cubic SnNb₃, uniaxial strain ∥ [001]: -0.8% by HSE06 => electronic density of states near the Fermi level (within about 0.2 eV) 1.034 states/eV per atom
GaNaO₂ (R-3m), biaxially strained by +3% in the (0001) plane, cell otherwise fixed by HSE06 => calculated Eg 4.48 eV
beta′-AlNi₂Ti by r2SCAN (remark: without LO-TO splitting) => highest Γ-point phonon frequency 331 cm^-1
InAg₂LaO₄ (P-3m1) by SevenNet-0 (machine-learned potential) => E_form -1.59 eV/atom
ZnPtGe₄N₄ (P4₂/mcm) by r²SCAN+rVV10 (remark: doubtful: it relaxed to a cell whose proportions differ from the given one's by over 8%) => volume 29.6 Å³/atom
RhBaPO₆ (P312) by mBJ => net spin moment 0.22 μ_B/atom
ordered Rb₀.₅Na₀.₅LiTe (P4mm) by PET-OMat-S (machine-learned potential) => bulk modulus B 10 GPa
Bi₂SnCd (I-42d) by PET-OMAD-S (machine-learned potential) => elastic constant C44 15.05 GPa, Hill-averaged Poisson ratio 0.359, speed of sound (longitudinal, polycrystalline) 2.649 km/s, S-wave velocity of the polycrystalline material 1.243 km/s, Debye temperature from elastic constants 124.5 K
Ni₃Mo (Pmmm) by r²SCAN+rVV10 => volume 11.6 Å³/atom; vs measured: Ni3Mo (Pmmn): volume 11.90 Å³/atom (diffraction)
Ru₂CaSb₂ (I4/mmm), lattice fixed to that of LaRu₂Sb₂ by HSE06 => minimum optical phonon frequency ω_min at the Γ point (imaginary modes negative) 107.5 cm^-1
Ga₂BaB₂O₇ (R32), lattice fixed to that of SrGa₂B₂O₇ by HSE06 => calculated Eg 5.96 eV
InAl3Se4 (P63mc), at 3 GPa by r²SCAN+D3(BJ) (remark: without LO-TO splitting) => highest Γ-point phonon frequency 477 cm^-1
Li₃SeF (Pm-3m) by HSE06 => mass density 3.181 g cm⁻³, mean nearest-neighbour (NN) spacing 2.143 angstrom, length of lattice vector a 3.958 angstrom, avg. NN distance at the Li site (2 neighbors) 1.979 angstrom
Mg2TiZn6 (P6/mmm) by HSE06 => volume 16.3 Å³/atom
CuAuK₂Te₂ (P-6m2) by LDA (remark: doubtful: it includes the strain energy of another functional's geometry) => E_form -0.58 eV/atom
AlCuSiSe₄ (I-4) by PET-OMat-S (machine-learned potential) => Hill shear modulus 27.33 GPa, E_Hill 67.11 GPa, elastic constant C11 63.65 GPa, elastic constant C12 27.98 GPa, elastic constant C13 29.96 GPa, elastic constant C33 67.06 GPa
Al₂SrBa₂As₄ (C2/m) by PBEsol => volume 27.3 Å³/atom
BiLa₆PSe₄ (C2/m) by WC => electronic density of states near the Fermi level (within about 0.4 eV) 0.513 states/eV per atom
Cd₃BeTe₂Se₂ (Cmm2) by MACE-MPA-0+D3(BJ) (machine-learned potential) => Hill shear modulus 15.43 GPa, E_Hill 41.92 GPa, highest Γ-point phonon frequency of the simulation cell 437.4 cm^-1, mixing enthalpy with respect to P-43m BeCd₃Se₄ and P-43m BeCd₃Te₄ 18.29 meV atom⁻¹, Hill-averaged Poisson ratio 0.359, speed of sound (longitudinal, polycrystalline) 3.527 km/s
SnCa₂S₃ (P-3m1) by MACE-MPA-0 (machine-learned potential) => E_form -1.55 eV/atom
PtSn₂SeS₅ (Cm) by HSE06 => calculated Eg 2.18 eV
Mg₂CaS₃ (Immm) by HSE06 => calculated Eg 4.11 eV
TiPtZnIn (F-43m) by MACE-MPA-0 (machine-learned potential) => volume 16.7 Å³/atom
Zr3Ti2NbN6 (P3m1) by HSEsol => electronic density of states near the Fermi level (within about 0.4 eV) 0.318 states/eV per atom
AgInSTe (Cc) by LDA => E_form -0.34 eV/atom
SrGa2Se2Te2 (Cccm) by HSE06 (remark: without LO-TO splitting) => highest Γ-point phonon frequency 269 cm^-1
sphalerite-type CdSe, uniaxial [110] strain of +3%, laterally clamped by r2SCAN => elastic strain energy 6.085 meV atom⁻¹, σ (uniaxial, tension positive) 2.210 GPa
ordered LiBa₀.₅Ca₀.₅Sb (P-3m1) by AM05 (remark: without LO-TO splitting) => highest Γ-point phonon frequency 364 cm^-1
ordered Ge₀.₂Si₀.₈C (R3m) by HISS => calculated direct band gap 4.271 eV
Zn₂CdBe₂Te₅ (I-4m2) by PBEsol => CBM effective mass 0.17 m0
sinoite (Si₂N₂O), uniaxial strain ∥ [001]: -1.5% by r2SCAN (remark: without LO-TO splitting) => highest Γ-point phonon frequency 1086 cm^-1
Cu₂YLaSe₄ (P-3m1) by r2SCAN => mass density 4.455 g cm⁻³, mean nearest-neighbour (NN) spacing 2.413 angstrom, length of lattice vector a 4.397 angstrom, c 14.93 angstrom, d_avg (Se site to first-shell neighbours) 2.236 angstrom